- orthorhombic Cu₂SiS₃ [Fdd2], Te at the S position (site 3 of 3), 1 in 12: HSE12 calculated largest spacing between adjacent energy levels near the Fermi level 2.633 eV, calculated electronic gap between occupied and empty levels 2.633 eV [observed: undoped Cu2SiS3 (Cc): band gap 2.56 eV (powder)]
- monoclinic SnS [P2₁/m]: M06-SX calculated E_gap 0.87 eV [observed: SnS (α, herzenbergite): band gap 1.1 eV (bulk)]
- monoclinic Fe₁₀Si [C2/m], (100) slab, 9.9 Å film: HSE06 hybrid DFT (remark: doubtful: it includes the strain energy of another functional's geometry) E_surf 2.05 J/m2
- AgBi3Te4 [I4/mmm]: HISS mean atomic volume 31.4 A^3/atom
- cubic MgZrF₆ [Fm-3m], Nb at the Zr position, 1 in 4: DFT (PBEsol) calculated largest spacing between adjacent energy levels near the Fermi level 5.566 eV, calculated electronic gap between occupied and empty levels 0.000 eV
- rhombohedral BaLaAsSe [R3m]: HSE06 hybrid DFT isotropic shear modulus μ (Hill approximation) 30.96 GPa, polycrystalline Young's modulus (Hill) 77.14 GPa, c11 90.67 GPa, c12 27.39 GPa, c13 33.80 GPa, c33 83.70 GPa
- PdWP2 [P63/mmc], (10-10) surface, 11.8 Å film: HSE06 hybrid DFT work function φ 4.80 eV
- cubic Sc₆Al₂CO [Fm-3m], Zn at the Al position, 1 in 8: HSE06 hybrid DFT density of states within about 0.4 eV of the Fermi energy 0.361 states/eV per atom
- Sc5Pd4Zn [P4/mmm]: SOGGA density of states within about 0.4 eV of the Fermi energy 0.756 states/eV per atom
- rhombohedral Ca₂IrRh₃ [R-3m], Mn at the Ir position, 1 in 4: r2SCAN+rVV10 (remark: doubtful: it includes the strain energy of another functional's geometry) energy of substitution -0.22 eV
- monoclinic Ba₂TaN₃ [C2/c], C at the N position (site 1 of 4), 1 in 12: DFT (PBEsol) net spin magnetisation per cell 1 μ_B, maximum local spin moment 0.306 μ_B
- monoclinic SrCa₃Zn [Cm]: DFT (PBEsol) density of states within about 0.4 eV of the Fermi energy 1.171 states/eV per atom
- monoclinic LaRuRhSiP [C2]: DFT (PBEsol) density of states within about 0.4 eV of the Fermi energy 0.468 states/eV per atom, mixing energy relative to LaRu₂SiP and LaRh₂SiP in the I4mm structure -1.127 meV/atom
- tetragonal MoCu [P4/mmm], (110) slab, 3.6 Å film: DFT-LDA work function φ 4.75 eV
- Mo2S3Te [Pmm2], neutral H interstitial, 24-atom cell: TM calculated electronic gap between occupied and empty levels 0.000 eV
- hexagonal La₃Y₂Sn₃ [P6₃/mcm], neutral Y-on-Sn antisite, 32-atom cell: r2SCAN meta-GGA mean outward relaxation of the nearest neighbours around the defect 0.002 angstrom, maximum host-atom displacement Δr_max 0.260 angstrom
- monoclinic Bi₅SbSe₃Te₆ [Cm]: r2SCAN+D3(BJ) lattice constant a 22.29 angstrom, lattice parameter b 4.286 angstrom, c-axis lattice parameter 11.49 angstrom, density ρ 7.290 g/cm3, average nearest-neighbor distance 3.001 angstrom, lattice parameter β (conventional cell) 115.8 degrees
- cubic MgNbRuAl [F-43m], (110) slab, 13.3 Å film: DFT (PBEsol) E_surf 2.03 J/m2
- Zr2VMnGe2 [P-4m2], (001) surface, 14.1 Å film: PBEsol+DMFT calculated E_gap 0.00 eV
- WMo2Se3Te3 [Cm], sheet, 2 layers: rev-vdW-DF2 (remark: doubtful) VBM depth below vacuum 4.85 eV
- Sc3CP [Cmcm], S substituting for C, 1 in 6: r2SCAN meta-GGA energy of substitution -2.49 eV
- rhombohedral Ca₂Pt₃Zn [R-3m], neutral N in an interstitial position, 24-atom cell: vdW-DF-cx density of states within about 0.4 eV of the Fermi energy 0.355 states/eV per atom
- Sr2Sc2O5 [C2/m], neutral O vacancy (4-fold site), 36-atom cell: HSE06 hybrid DFT maximum host-atom displacement Δr_max 0.200 angstrom
- rhombohedral In₅Bi [R32], neutral vacant In site (next to 3 Bi and 9 In), 24-atom cell, In-rich: DFT-LDA (remark: doubtful: it includes the strain energy of another functional's geometry) formation enthalpy 0.46 eV